First-principles data

CrMoC2 [P4/mmm]
functional: PBEsol
D(E) averaged from about 0.2 eV below to about 0.2 eV above E_F: 0.595 states/eV per atom
mean carrier speed at the Fermi energy: 3.417 10⁵ m/s
spin polarization around the Fermi energy: 22.37 %
maximum atom-resolved spin moment: 1.791 μB

LiAu2CuSe2 [P-6m2]
functional: PBE+SOC
remark: doubtful: it includes the strain energy of another functional's geometry
formation enthalpy: -0.1 eV per atom

1T-TaSe2 [P-3m1], -4.5% biaxial strain in the (0001) plane, other dimensions held
functional: LDA
remark: without LO-TO splitting
top zone-centre optical mode: 286 1/cm

Zn5S3Se2 [R3m]
functional: PET-MAD-S 1.6 (machine-learned potential)
volume: 21 A^3/atom

GaAl5N3P3 [Cm], biaxially strained by +1% in the (001) plane, cell otherwise fixed
functional: PBEsol
CBM effective mass: 0.24 m_0

Nb2PtS2Se4 [P3m1]
functional: PET-OMAD-S (machine-learned potential)
remark: doubtful: it includes the strain energy of another functional's geometry
formation enthalpy: -0.7 eV per atom

Fe3CoMn2 [P3m1]
functional: PET-OMat-S (machine-learned potential)
lowest zone-center optical phonon frequency (negative if imaginary): 84.43 1/cm

MnP-type iron(III) phosphide, [010]–[001] shear strain: +2.25%
functional: PBEsol
net magnetization: 0.0 μ_B/atom

AsSb3Se2Te4 [R3m]
functional: PBE+D3(BJ)
volume: 28 A^3/atom

CoCu3 [P63/mmc]
functional: EAM (force field)
bulk modulus B_0: 133 GPa

MoReS2Se2 [Cm], -2.4% uniaxial strain along [010]
functional: PBE+D3(BJ)
remark: doubtful: the cells may differ in a second way, such as a distortion that only some of them made, so their differences needn't come from the stated change
volume: 18 A^3/atom

Zn2SSe [P-4m2]
functional: LAK
computed minimum direct energy gap: 2.443 eV

B1 strontium monoxide, uniaxially strained by +1% along [001]
functional: SCAN
volume: 17 A^3/atom
observed: unstrained SrO (Fm-3m): volume = 17.19 Å³/atom (298 K, diffraction)

CoPtAl2 [P4/mmm]
functional: LDA
net magnetization: 0.1 μ_B/atom

CuTiF6 [P-1]
functional: r2SCAN
net magnetization: 0.1 μ_B/atom

Li2ScTa [Pmm2]
functional: PBEsol
remark: doubtful: the average over energy may be far from the value at the Fermi level itself, and can even change the other way
D(E) averaged from about 0.2 eV below to about 0.2 eV above E_F: 0.807 states/eV per atom

HfZrW2Mo2 [Imm2]
functional: LDA
D(E) averaged from about 0.2 eV below to about 0.2 eV above E_F: 0.477 states/eV per atom

SnSi3C4 [P3m1], +2.25% biaxial strain in the (0001) plane
functional: LDA
strain-induced change in total energy: 17.16 meV/atom
mean in-plane stress σ_∥ (positive = tensile): 10.45 GPa

rock-salt calcium monosulfide
functional: HSE06
computed minimum direct energy gap: 4.351 eV
observed: smallest direct gap = 5.34 eV (NaCl structure, 2 K, at X)

HfZr [Pm-3m]
functional: PBE
volume: 23 A^3/atom

SrCaHf2O6 [I-42m], (001) biaxial strain, ε = -3.6%
functional: r2SCAN
CBM effective mass: 1.03 m_0

MgCdPb2O6 [R3]
functional: r2SCAN
directional harmonic mean hole mass ⟨1/m_h*⟩⁻¹: 2.462 m_0

Ge2InGaTe5 [P3m1], biaxially strained by +2.25% in the (0001) plane, cell otherwise fixed
functional: rev-vdW-DF2
strain-induced change in total energy: 7.859 meV/atom
mean in-plane stress σ_∥ (positive = tensile): 1.978 GPa

SrCaZrMoO6 [Pmmm]
functional: CHGNet 0.3.0 (machine-learned potential)
remark: without LO-TO splitting
top zone-centre optical mode: 748 1/cm

Cd2BiTaO6 [R-3]
functional: PBE
stiffness matrix element C33: 181.7 GPa
stiffness matrix element C44: 60.50 GPa

KLaRu2O6 [I-42m], +1.5% biaxial strain in the (001) plane
functional: LDA
net magnetization: 0.2 μ_B/atom

LuNbSe6 [Pm], 3 GPa
functional: PBEsol
D(E) averaged from about 0.2 eV below to about 0.2 eV above E_F: 0.247 states/eV per atom

In2Ga2SSe3 [P3m1]
functional: PBE+D3(BJ)
a: 3.855 Å
cell parameter along the c axis: 16.26 Å
mass density: 5.063 g/cc
average nearest-neighbor distance: 2.539 Å

NaLiBa2Sb2 [P-62m]
functional: PBE
volume: 34 A^3/atom

HfSnO4 [R-3m]
functional: vdW-DF-cx
computed minimum direct energy gap: 2.584 eV

Mg3MnZn2O6 [P3m1]
functional: MACE-MPA-0 (machine-learned potential)
remark: not the ground state
volume: 13 A^3/atom

α-trigermanium tetranitride, -2.25% strain along [1-100], no Poisson relaxation
functional: PET-OMAD-S (machine-learned potential)
strain-induced change in total energy: 5.819 meV/atom
σ (uniaxial, tension positive): -6.667 GPa